Calculated properties

Ta2Nb2VMoN6 (P-6), +3% uniaxial strain along [0001] by DFT-r2SCAN -> mean atomic volume 11.2 Å³/atom
ordered MoS1.5Se0.5 (P3m1, No. 156) by rev-vdW-DF2 -> mean atomic volume 18.5 Å³/atom
Ti5Mo2C3N4 (Imm2, No. 44), -1.5% biaxial strain in the (100) plane by DFT-PBEsol -> mean atomic volume 9.5 Å³/atom
LaYTe6 (Amm2, No. 38), -1% biaxial strain in the (001) plane by DFT (LDA) -> mean atomic volume 29.6 Å³/atom
HfN (P6_3/mmc, No. 194) by MS2 -> mean atomic volume 11.4 Å³/atom; vs experiment: HfN (Fm-3m): volume = 11.53 Å³/atom (diffraction)
Co5CuSn6 (P-3m1, No. 164) by PET-OMat-S (machine-learned potential) -> mean atomic volume 17.6 Å³/atom
HfCl4 (P2/c, No. 13) by rev-vdW-DF2 -> mean atomic volume 26.6 Å³/atom; vs experiment: volume = 27.35 Å³/atom (diffraction)
FeIrMn2 (Fm-3m), -0.5% uniaxial strain along [001] by SevenNet-l3i5 (machine-learned potential) -> mean atomic volume 12.7 Å³/atom